First-principles data

formula, symmetry, case, lab value, theory, result
Tl3GdI6, "C2, #5", -, -, "PBEsol ΔSCF, scaled to measurement", estimated lowest 4f→5d absorption energy of Ce³⁺ 3.41 eV
NaMgBO3, "C2/c, #15", -, -, r2SCAN meta-GGA, magnetic moment per atom 0.00 μB per atom
SrO3, Aea2, -, -, HSE06 hybrid DFT, calculated minimum direct band gap 4.48 eV
NbMoN(001) surface, "P4/nmm, #129", -, -, r2SCAN meta-GGA, E_vac − EF 2.71 eV
ErRhP(201) surface, "Pnma, #62", -, -, r2SCAN meta-GGA, E_vac − EF 3.59 eV
ZrAsSe, "C2/m, #12", -, -, HSE06 hybrid DFT, calculated VBM–CBM gap 0.00 eV
Ba3SiO5, I4/mcm, neutral O vacancy, -, r2SCAN meta-GGA, net moment change per monovacancy (ΔM_vac) 0.00 μB
Cd8Si8Sb15N, "C2, #5", -, -, HSEsol, formation energy 0.04 eV atom⁻¹
LiHf27Zr26N54, "P-1, #2", -, -, r2SCAN meta-GGA, cell volume per atom 11.8 Å^3/atom
CaIrF6, "R-3, #148", -, -, r2SCAN meta-GGA, B0 15 GPa
YAgBi2, P4/nmm, (001) surface, -, RPBE, RPBE molecular adsorption energy of H2O -0.60 eV
Ag3CdIn, P21/m, (10-3) surface, -, r2SCAN meta-GGA, surface energy γ 0.65 J/m²
CaNd5Mg3(11-22) surface, "P63/mcm, #193", -, -, r2SCAN meta-GGA, E_vac − EF 3.10 eV
La2Ni4ZnSb3, "P-4m2, #115", -, -, r2SCAN meta-GGA, crystal density 8.10 g/cm³; energy relative to the most stable decomposition products 18 meV per atom; atomization energy per atom 4.27 eV atom⁻¹; density of states at the Fermi level 0.51 per eV per atom
Co2V2O7, P21/c, -, -, r2SCAN+U, crystal density 4.28 g/cm³; energy relative to the most stable decomposition products -8 meV per atom
CuInTe2, I-42d, -, band gap = 0.95 eV, HSE06 hybrid DFT, calculated VBM–CBM gap 1.03 eV